DFT results

Experiment gives unstrained ZrCl4 (P2/c) a volume of 27.82 Å³/atom (diffraction).
Task: estimate the PBE+D3(BJ) result for ZrCl4 in P2/c (+1.2% (010) biaxial strain).
Answer: average volume per atom 28.0 Å3/atom

Q: What does GGA-PBEsol give for SiO2 in P6222 (+3% biaxial strain in the (0001) plane, other dimensions held)?
A: The average distance from each atom to its closest neighbor is 1.639 Å, the minimum first-shell coordination distance d_min of Si is 1.639 Å and the largest Si–ligand distance in the first coordination shell is 1.639 Å.

Task: estimate the LDA result for VS2 in P-3m1 (at the lattice parameters of HfS2).
Answer: net spin moment 0.35 μB/atom

Q: What does GGA-PBEsol give for TiTaO4 in Cmc21 (at 5 GPa)?
A: The average volume per atom is 11.3 Å3/atom.

Task: estimate the rSCAN result for RuPbP2 in R3m (at 4 GPa).
Answer: density of states N(E) averaged over approximately EF ± 0.2 eV 0.570 states/eV per atom and avg. Fermi velocity vF 5.020 10⁵ m/s

Task: estimate the GGA-PBEsol result for Bi2Mn2Ba in I4/mmm (at the lattice parameters of BaMn2Sb2).
Answer: net spin moment 0.00 μB/atom

Q: What does PBEsol+D3 give for ordered Mg0.5Cd0.5S in R3m?
A: The K0 is 62 GPa.

Q: What does LAK give for HfPbO3 in Imma (remark: doubtful: it includes the strain energy of another functional's geometry)?
A: The ΔEf is -2.95 eV per atom.

Task: estimate the GGA-PBEsol result for Al2GaInO6 in Cm ((010)-plane biaxial strain: +1.5%, cell clamped out of plane).
Answer: calculated energy band gap 2.46 eV

Q: What does GGA-PBE give for Fe3Co2Cu7 in P-4m2 (at 16 GPa)?
A: The calculated energy band gap is 0.00 eV.

Task: estimate the PET-OMat-S (machine-learned potential) result for ordered GeTe0.75Se0.25 in R3m.
Answer: average volume per atom 27.5 Å3/atom

Q: What does GGA-PBE give for TiVMoN3 in P3m1 (at 6 GPa)?
A: The density of states N(E) averaged over approximately EF ± 0.2 eV is 0.492 states/eV per atom.